DFT results

compound & space group & case & method & remark & result & lab value \\
\hline
C1 F1 N1 & Imm2 & - & rVV10 & - & volume 15.6 Å³/atom & - \\
Mo3 Se3 Sn1 Te5 & P3m1 & - & optB88-vdW & - & DOS within ~0.4 eV of E$_{F}$ 0.249 states/eV per atom & - \\
Ag1 S4 Sb2 & R-3m & - & rev-vdW-DF2 & doubtful: the reference from which the result counts may be unsound & formation energy from the elements -0.29 eV/atom & - \\
Ag2 Sb4 Sr3 Zn2 & P-3m1 & - & DFT (r2SCAN) & - & volume 28.2 Å³/atom & - \\
As1 B1 Ba1 S4 & C2/m & - & PET-MAD-S 1.6+D3(BJ) (machine-learned potential) & - & formation energy from the elements -1.11 eV/atom & - \\
3R-GaSe & - & +0.8% [1-100] uniaxial strain & PBEsol+D3 & - & theoretical band-gap energy 0.86 eV & unstrained GaSe (R3m): band gap 2.1 eV (Photoluminescence) \\
As2 O8 Pb1 Ti1 & C2/m & in the unit cell of BaTiAs$_{2}$O$_{8}$ & hybrid DFT (HSE06) & - & photon energy at which the absorption coefficient reaches 10 μm⁻¹ 4.802 eV; power reflection coefficient at 589 nm 9.891 %; real part of the complex refractive index at 589 nm 1.918; k (589 nm) 0.000; real part of the complex refractive index at 193 nm 2.075; k (193 nm) 0.744 & - \\
3R-NbS$_{2}$ & R3m & - & r2SCAN+D3(BJ) & - & DOS within ~0.2 eV of E$_{F}$ 0.924 states/eV per atom; Fermi velocity averaged over the Fermi surface 2.185 10⁵ m/s; arithmetic mean of the Voigt and Reuss shear moduli 28.89 GPa; Young's modulus (Voigt–Reuss–Hill average) 73.36 GPa; elastic constant C$_{11}$ 186.3 GPa; elastic constant C$_{12}$ 70.53 GPa & - \\
Cu1 Ga2 Hf1 & Cmcm & - & DFT (r2SCAN) & - & bulk modulus B$_{0}$ 130 GPa & - \\
Ag3 Sn1 & Fm-3m & in the unit cell of Pd$_{3}$Sn & SevenNet-l3i5 (machine-learned potential) & - & elastic constant C$_{11}$ 184.0 GPa; elastic constant C$_{12}$ 201.6 GPa; elastic constant C$_{44}$ 59.17 GPa & - \\
Fe7 Ni1 & Cmmm & (001) plane strained biaxially by +3.6%, remaining dimensions unchanged & EAM (force field) & - & E$_{strain}$ 38.95 meV/atom; avg. in-plane stress (+ = tension) 13.58 GPa & - \\
InCl3 & - & sheet, on the lattice of InBr3 & HLE17 & - & conduction-band effective mass 1.04 m₀ & - \\
Mg3Nb2Se8 & C2/m & - & SevenNet-l3i5 (machine-learned potential) & without LO-TO splitting & maximum zone-center phonon frequency (no LO-TO splitting) 302 cm⁻¹ & - \\
Ag1 Mg5 Rh1 & P4/mmm & - & TM & - & DOS within ~0.2 eV of E$_{F}$ 0.423 states/eV per atom & - \\
HfNbCSi & P-3m1 & - & PET-OMAD-S (machine-learned potential) & - & bulk modulus B$_{0}$ 177 GPa & - \\
La1 Mn1 Si2 & Cmcm & - & SevenNet-0 (machine-learned potential) & - & arithmetic mean of the Voigt and Reuss shear moduli 37.07 GPa; Young's modulus (Voigt–Reuss–Hill average) 98.87 GPa; Hill-averaged Poisson ratio 0.334; polycrystalline longitudinal elastic wave velocity v$_{l}$ 5.157 km s⁻¹; isotropic aggregate V$_{S}$ 2.576 km s⁻¹; θ$_{D}$ from elastic constants 324.9 K & - \\